We ran PBEsol on BaLiOH (P4/nmm) and found that its volume is 14 Å³/atom.
In the lab, K2MgH4 (I4/mmm) shows a volume of 15.82 Å³/atom (diffraction). When K2MgH4 (potassium magnesium hydride) (I4/mmm) is calculated with SCAN0, the volume is 15 Å³/atom.
When BeSiBi2 (I-42d) is calculated with PBEsol, the formation energy is 0.3 eV/atom.
We ran HSE06 on BaLaPd2Sb2 (barium lanthanum palladium antimonide) (P-3m1) and found that its density of states within about 0.2 eV of the Fermi level is 0.256 states/eV per atom, its shear modulus (Hill average) is 27.68 GPa, its Young's modulus (Hill average) is 72.98 GPa, its elastic constant C11 is 125.0 GPa, its elastic constant C12 is 79.26 GPa and its elastic constant C13 is 33.19 GPa.
Experimentally, unstrained Mg2SiO4 (Pnma) has a static permittivity of 6.22. When Mg2SiO4 (magnesium orthosilicate) (P-3m1) (+3.6% uniaxial strain along [11-20], other dimensions held) is calculated with r2SCAN, the static dielectric constant is 9.
We ran r2SCAN on AgSr2O2Br (R-3m) and found that its formation energy is -2.2 eV/atom.
When CuAgO (copper silver oxide) (Cmcm) is calculated with r2SCAN (remark: doubtful: the cell and its end members may not have kept one structure), the energy of mixing from Cu2O and Ag2O in the Cmcm structure is -84.66 meV/atom.
In the lab, unstrained PtSb2 (Pa-3) shows a highest zone-centre phonon of 202 cm⁻¹ (single crystal, 295 K, far-infrared reflectivity). We ran PBEsol on pyrite-type PtSb2 (Pa-3) (-0.75% biaxial strain in the (001) plane) (remark: without LO-TO splitting) and found that its highest zone-center phonon is 197 cm-1.
We ran PBEsol on Sr2AuCoSi2 (strontium gold cobalt silicide) (P-4m2) (remark: not the ground state) and found that its bulk modulus is 28 GPa.
We ran PBEsol on Al3GaP3Sb (Cm) (-3% uniaxial strain along [010], other dimensions held) and found that its energy relative to the unstrained cell is 8.781 meV/atom and its uniaxial stress, positive in tension is -4.301 GPa.
We ran HISS on MgCd2Pd3Zn2 (Immm) and found that its computed band gap is 0.0 eV.
When Zn2Sb (zinc antimonide) (P6_3/mmc) (on the lattice of Au2Sb) is calculated with r2SCAN, the density of states within about 0.2 eV of the Fermi level is 0.435 states/eV per atom, the Drude plasma energy (mean over directions) is 7.877 eV, the Drude plasma energy (in the basal plane) is 7.194 eV, the Drude plasma energy (along c) is 9.091 eV, the resistivity times mean free path, ρλ (mean over directions) is 9.329 10⁻¹⁶ Ω m² and the resistivity times mean free path, ρλ (in the basal plane) is 10.85 10⁻¹⁶ Ω m².
When Cd4MgS2Se3 (R3m) is calculated with PBEsol+D3, the volume is 26 Å³/atom.
When intermetallic TaMnIrAl (F-43m) (+1.5% uniaxial strain along [111], other dimensions held) is calculated with r2SCAN, the energy relative to the unstrained cell is 4.267 meV/atom and the uniaxial stress, positive in tension is 6.362 GPa.
We ran RPA@r²SCAN on intermetallic TiPdNiAl (F-43m) and found that its formation energy is -0.6 eV/atom.
When Ir3WO8 (iridium tungsten oxide) (Immm) is calculated with PBEsol, the density of states within about 0.4 eV of the Fermi level is 0.398 states/eV per atom, the spin polarisation near the Fermi level is 8.59 % and the largest spin moment on one atom is 0.327 μB.
When intermetallic SrMgAgSn2 (I-4m2) (+1.5% uniaxial strain along [001]) is calculated with r²SCAN+D3(BJ)+SOC, the computed band gap is 0.0 eV.
When CaScS2 (calcium scandium sulfide) (P6_3/mmc) is calculated with r2SCAN, the resistivity from phonons at 300 K (in the basal plane) is 29.80 μΩ cm, the resistivity from phonons at 300 K (along c) is 30.66 μΩ cm, the electron-phonon coupling constant λ is 0.332 and the electrons' mean free path at 300 K is 6.071 nm.
We ran CHGNet 0.3.0+D3(BJ) (machine-learned potential) on Mg2HgZn2O5 (magnesium mercury zinc oxide) (R3m) (at 3 GPa) and found that its volume is 13 Å³/atom.
We ran PBEsol on KN3 (potassium azide) (R-3m) and found that its hole mass (harmonic mean over directions) is 2.208 m_e, its shear modulus (Hill average) is 4.79 GPa, its Young's modulus (Hill average) is 13.18 GPa, its elastic constant C11 is 21.85 GPa and its elastic constant C12 is 9.90 GPa.
When W2IrRu (P4/mmm) is calculated with revTPSS, the volume is 15 Å³/atom.
When rock salt calcium selenide is calculated with PET-OMAD-S (machine-learned potential), the volume is 25 Å³/atom.
We ran HSE12+SOC on Cu2CdGeS2Se2 (Fmm2) and found that its computed band gap is 1.5 eV.
When intermetallic Sc2HfIr2 (P-3m1) is calculated with PET-MAD-S 1.6 (machine-learned potential), the formation energy is -0.9 eV/atom.
When InScAl3N5 (R3m) (+1.2% uniaxial strain along [0001]) is calculated with MACE-MPA-0 (machine-learned potential), the volume is 13 Å³/atom.
We ran LDA on intermetallic Nb3W5 (Im-3m) and found that its volume is 16 Å³/atom.
When CaAl2C2 (P-3m1) (-3.6% biaxial strain in the (0001) plane) is calculated with MACE-MPA-0 (machine-learned potential), the energy relative to the unstrained cell is 38.67 meV/atom and the mean in-plane stress, positive in tension is -14.21 GPa.
When Fe6AlGaSi4 (iron aluminum gallium silicide) (I4/mmm) is calculated with PBEsol, the lowest optical phonon at the zone centre (negative if imaginary) is 139.1 cm⁻¹.
We ran PBEsol on AuLaO2 (gold lanthanum oxide) (R-3m) (on the lattice of AgLaO2) and found that its static dielectric constant is 13.
When InGa3AlSb5 (indium gallium aluminum antimonide) (Imm2) is calculated with PET-OMat-S (machine-learned potential), the bulk modulus is 42 GPa.
When ZrRuAl (Cmcm) is calculated with TM (remark: doubtful: it includes the strain energy of another functional's geometry), the formation energy is -0.6 eV/atom.
We ran HISS on VSc3O4Br4 (Fmm2) and found that its computed band gap is 4.1 eV.